Computed values

H2CdO2 (P-3m1), sheet, 2 layers / r2SCAN+D3(BJ) / theoretical E_gap: 2.6 eV [measured: H2CdO2 (P-3m1): band gap = 4.45 eV (nanostructure, 40 nm, optical absorption)]
TiCoSi (P-62m), ruthenium-on-cobalt substitution (Ru_Co), 16.7% Ru doping / PBE / near-Fermi-level density of states (DOS, window half-width ≈ 0.4 eV): 0.673 states/eV per atom / spin polarization near EF: 0.87 % / highest spin moment of any atom: 0.132 μ_B
HfNi2Sb (P6_3/mmc) / PBEsol / enthalpy of formation: -0.6 eV atom⁻¹
W3Mo (Cmmm), (010) surface, 9.0 Å thick / PBE / E_surf: 3.1 J/m²
IrSi2, thin (111)-oriented layer, film thickness ~10 Å / LDA / theoretical E_gap: 0.0 eV
SnGe2SeTe2 (P3m1), (11-20) surface, 8.5 Å film / LDA+SOC (remark: doubtful: it includes the strain energy of another functional's geometry) / E_surf: 0.4 J/m²
θ-Al2Cu (I4/mcm), Pt substituting for Cu, 12.5% Pt / PBEsol / near-Fermi-level density of states (DOS, window half-width ≈ 0.4 eV): 0.356 states/eV per atom
hexagonal chromium disilicide / r2SCAN / theoretical E_gap: 0.6 eV [measured: band gap = 0.35 eV (C40, thermal gap, resistivity and Hall effect)]
romarchite (tin monoxide), bismuth-on-tin substitution (Bi_Sn), substitution level 1/16 / r2SCAN+D3(BJ) / ΔE_sub: 1.5 eV
Zn2AsBr (R3m), two-dimensional structure, 2-layer stack / PBE+D3(BJ) (remark: doubtful) / WF: 4.0 eV
MnCoS2 (P-3m1) / PBEsol / net magnetic moment μ: 0.5 μ_B/atom
ScGe (Cmcm), (001) surface, 11.2 Å film / LDA (remark: doubtful: it includes the strain energy of another functional's geometry) / E_surf: 1.6 J/m²
Ti2SiGe (P2/m) / PET-MAD-S 1.6 (machine-learned potential) / mean atomic volume: 15 Å3/atom
Ba2SrTi3O9 (P4mm), gallium-on-titanium substitution (Ga_Ti) (site 3 of 3), substitution level 1/6 / MACE-MPA-0 (machine-learned potential) / ΔE_sub: 5.3 eV
ThAu2Al2 (P4/nmm), neutral gold-on-thorium antisite (Au_Th), 30-atom supercell / r2SCAN / average outward displacement of the defect's nearest neighbors: 0.015 Å / largest displacement of a host atom: 0.122 Å
MgZnTe2 (R3m), neutral zinc vacancy (V_Zn) (site 1 of 2), pure-element reservoirs, 32-atom supercell / r2SCAN+D3(BJ) (remark: doubtful: it includes the strain energy of another functional's geometry) / E_f: 2.9 eV
Ti2ZrTaGe4Si4 (C222) / PBEsol / enthalpy of formation: -0.5 eV atom⁻¹
Zr5Al2C3 (C2/m), Ti substituting for Zr (site 3 of 3), 1 in 15 / PET-MAD-S 1.6 (machine-learned potential) / ΔE_sub: 0.2 eV
Ga4Se3S (P3m1), silicon-on-gallium substitution (Si_Ga) (site 3 of 4), 6.25% Si doping / r2SCAN+D3(BJ) / unit-cell edge length a: 3.713 Å / c-axis lattice parameter: 15.81 Å / average of the 4 shortest interatomic distances from the doping site: 2.377 Å / relative change in mean atomic volume: -0.557 %
LaBiOSe2 (P4/nmm), (101) surface, 7.9 Å thick / PBEsol / average nearest-neighbor distance ⟨dNN⟩: 2.518 Å / distance between the top and bottom atomic planes of the slab: 6.819 Å / minimum interatomic distance: 2.188 Å
Al4As2PSb (Pm) / PBE / theoretical E_gap: 0.7 eV
Be2Si2As3P (Pm) / SevenNet-l3i5 (machine-learned potential) / Voigt–Reuss–Hill shear modulus: 37.74 GPa / polycrystalline Young's modulus (Hill): 97.62 GPa / frequency of the highest optical mode at Γ in the computed cell: 556.5 1/cm / enthalpy of mixing ΔH_mix from the R3m end members BeSiP2 and BeSiAs2: 10.56 meV/atom
ZrTi2TaVN5 (Imm2) / PW91 / near-Fermi-level density of states (DOS, window half-width ≈ 0.4 eV): 0.514 states/eV per atom / spin polarization near EF: 10.68 % / highest spin moment of any atom: 0.978 μ_B
L12 NbCo3 (Pm-3m), neutral Co-on-Nb antisite, 32-atom cell / PW91 / total spin magnetic moment of the cell: 5.552 μ_B / highest spin moment of any atom: 1.772 μ_B
Hf6FeGa2 (P-62m), neutral Fe-on-Hf antisite (13-fold site), 27-atom cell, from the pure elements / MACE-MPA-0 (machine-learned potential) / E_f: 1.4 eV
Nb3Se2S4 (P1), two-dimensional structure, 1 monolayer / PBE+D3(BJ) / WF: 5.8 eV
BST50 (R3m) / revPBE (remark: doubtful: it includes the strain energy of another functional's geometry) / enthalpy of mixing ΔH_mix from the R3m end members BaTiO3 and SrTiO3: 9.785 meV/atom
B2NP (P3m1), (11-20) surface, 7.2 Å thick / PET-MAD-S 1.6 (machine-learned potential) / E_surf: 0.1 J/m²
tungsten disulfide (P6_3/mmc), two-dimensional structure, 2-layer stack / PBE+D3(BJ) / cleavage energy: 0.6 J/m²
Sb4Se3Te3 (Cm), sheet, 3 layers / r2SCAN+D3(BJ) (remark: doubtful) / E_vac − E_CBM: 4.3 eV
LiAuCuIn (F-43m), neutral gold-on-indium antisite (Au_In), 32-atom supercell / PBEsol / average outward displacement of the defect's nearest neighbors: -0.080 Å / largest displacement of a host atom: 0.132 Å
Y2PBrCl2 (Pmmm) / PBEsol / D_calc: 3.702 g cm⁻³ / average nearest-neighbor distance ⟨dNN⟩: 2.707 Å / unit-cell edge length a: 5.386 Å / unit cell dimension b: 5.472 Å / c-axis lattice parameter: 5.472 Å / average distance between Cl and its 2 nearest neighbours: 2.714 Å